According to G0W0+BSE, calcium metagermanate perovskite (space group Pnma) (under biaxial strain of -0.75% in the (100) plane) has a refractive index at 589 nm including excitonic effects of 1.947.

At the HSE06+BSE level, tetragonal AlInO2 (space group I4mm) (-2% [110] uniaxial strain) shows a refractive index at 589 nm including excitonic effects of 2.478.

According to HSE06+BSE, Ga4AlBN6 (space group R3) has a refractive index at 589 nm including excitonic effects of 2.308.

According to HSE06+BSE, MgZnS2 (space group I-42d) has a refractive index at 589 nm including excitonic effects of 2.347.

At the G0W0+BSE level, monoclinic Y2Ge2O7 (yttrium digermanate) (space group C2/m) (under biaxial strain of -1% in the (001) plane) shows a refractive index at 589 nm including excitonic effects of 1.870. In the lab, unstrained Y2Ge2O7 (P41212) shows a refractive index of 1.84.

At the G0W0+BSE level, rhombohedral Al2GeO6Zn (space group R3) (using the ZnAl2SnO6 cell parameters) shows a refractive index at 589 nm including excitonic effects of 1.914.

According to HSE06+BSE, AlB2N3 (space group Imm2) (+1% biaxial strain in the (010) plane) has a refractive index at 589 nm including excitonic effects of 2.205.

At the HSE06+BSE level, tetragonal PbTiO3 (space group P4mm) (+0.75% uniaxial strain along [110]) shows a refractive index at 589 nm including excitonic effects of 2.671. In the lab, unstrained PbTiO3 (P4mm) shows a refractive index of 2.668 (ceramic, at 633 nm, 300 K, ellipsometry).

According to HSE06+BSE, MgAl2Se4 (space group I-42m) has a refractive index at 589 nm including excitonic effects of 2.532.

According to HSE06+BSE, orthorhombic BeMgO2 (space group Pmc21) has a refractive index at 589 nm including excitonic effects of 1.783.

At the G0W0+BSE level, ZrSnO4 (space group Cmmm) (at 2 GPa) shows a refractive index at 589 nm including excitonic effects of 2.079.

According to HSE06+BSE, rhombohedral lanthanum gallium oxide (under biaxial strain of +2.4% in the (0001) plane) has a refractive index at 589 nm including excitonic effects of 2.202.

At the G0W0+BSE level, monoclinic CdH2O2 (under biaxial strain of +2% in the (001) plane) shows a refractive index at 589 nm including excitonic effects of 1.900. Experimentally, unstrained CdH2O2 (P-3m1) has a refractive index of 1.7 (at 589 nm, least principal value).

According to HSE06+BSE, Zn2SiO4 (space group I-42d) (at 3 GPa) has a refractive index at 589 nm including excitonic effects of 1.837. When Zn2SiO4 (willemite) at ambient pressure is measured, the refractive index is 1.691 (natural mineral).

According to HSE06+BSE, trigonal I2SSr2 (space group P-3m1) has a refractive index at 589 nm including excitonic effects of 2.259.

According to HSE06+BSE, trigonal O6Sc3Y (space group P3m1) has a refractive index at 589 nm including excitonic effects of 2.242.

According to HSE06+BSE, tetragonal Ga2N4SiZn (space group I-42m) has a refractive index at 589 nm including excitonic effects of 2.265.

At the HSE06+BSE level, monoclinic Al2SSe2 (space group Cc) shows a refractive index at 589 nm including excitonic effects of 2.545.

According to G0W0+BSE, monoclinic Ba2BiNbO6 (space group C2/m) has a refractive index at 589 nm including excitonic effects of 2.581.

At the HSE06+BSE level, 2H-carborundum (space group P63mc) (under biaxial strain of -0.75% in the (11-20) plane) shows a refractive index at 589 nm including excitonic effects of 2.723. When unstrained SiC (2H, P63mc) is measured, the refractive index is 2.6686 (at 500 nm).

At the G0W0+BSE level, tetragonal LaOBr (lanthanum oxide bromide) (space group P4/nmm) shows a refractive index at 589 nm including excitonic effects of 2.050. In experiments on LaOBr (tetragonal, P4/nmm), the refractive index is 2 (Tb- or Tm-doped phosphor).

According to G0W0+BSE, Sr2CaSe3 (space group P-3m1) has a refractive index at 589 nm including excitonic effects of 2.372.

At the HSE06+BSE level, GaSF (space group R3m) (at 6 GPa) shows a refractive index at 589 nm including excitonic effects of 2.233.

According to HSE06+BSE, K2NiF4-type calcium orthosilicate (space group I4/mmm) (+2.4% [110] uniaxial strain, lateral dimensions fixed) has a refractive index at 589 nm including excitonic effects of 1.966. In experiments on unstrained Ca2SiO4 (β (larnite), P21/c), the refractive index is 1.715 (at 589 nm).

At the HSE06+BSE level, orthorhombic SrSnO3 (strontium tin oxide) (space group Cmcm) (+1.6% [100] uniaxial strain, lateral dimensions fixed) shows a refractive index at 589 nm including excitonic effects of 2.074.

At the HSE06+BSE level, orthorhombic HfO4Sn (space group Cmmm) shows a refractive index at 589 nm including excitonic effects of 2.082.

According to HSE06+BSE, cubic aluminium nitride (space group F-43m) (under biaxial strain of +1.5% in the (001) plane) has a refractive index at 589 nm including excitonic effects of 2.294. In experiments on unstrained AlN (P63mc), the refractive index is 2.11 (at 1550 nm, 300 K).

At the HSE06+BSE level, rhombohedral Ba2Br3H3O3Sr (space group R3) (+1% [11-20] uniaxial strain) shows a refractive index at 589 nm including excitonic effects of 1.917.

According to HSE06+BSE, rhombohedral AlGa3O8Zn2 (space group R-3m) (under biaxial strain of +3% in the (0001) plane) has a refractive index at 589 nm including excitonic effects of 1.954.

According to HSE06+BSE, SrBaO2 (space group I41/amd) has a refractive index at 589 nm including excitonic effects of 1.999.

At the HSE06+BSE level, cubic Al3GaN4 (space group P-43m) shows a refractive index at 589 nm including excitonic effects of 2.255.

At the HSE06+BSE level, trigonal AsBaO6Sb (space group P312) (under an applied pressure of 16 GPa) shows a refractive index at 589 nm including excitonic effects of 1.922.